{"compound": "Mg2Pd6BP", "space_group": "P-1", "method": "r²SCAN", "average volume per atom [A^3/atom]": 15.0}
{"compound": "La1 Ni3 P2", "space_group": "C2/m", "method": "r²SCAN", "average volume per atom [A^3/atom]": 14.8}
{"compound": "Ra2HfS4", "space_group": "I4/mmm", "method": "r²SCAN+rVV10", "average volume per atom [A^3/atom]": 28.4}
{"compound": "tetragonal perovskite KMnF₃", "space_group": "I4/mcm", "method": "r²SCAN+U", "average volume per atom [A^3/atom]": 14.7, "measured": "KMnF3 (Pm-3m): volume 14.65 Å³/atom (293 K, diffraction)"}
{"compound": "Cr2 Ge1 S6 Tl2", "space_group": "C2/m", "method": "r²SCAN", "average volume per atom [A^3/atom]": 22.1}
{"compound": "La3 Sc1 Sr3 Te8", "space_group": "R3̄m", "method": "r²SCAN+rVV10", "average volume per atom [A^3/atom]": 36.4}
{"compound": "Cs1 In1 Sb1", "space_group": "C2/m", "method": "r²SCAN+rVV10", "average volume per atom [A^3/atom]": 37.4}
{"compound": "Fe2 Mn3 Nb1 O24 P6", "space_group": "P1", "method": "r²SCAN+U", "average volume per atom [A^3/atom]": 12.4}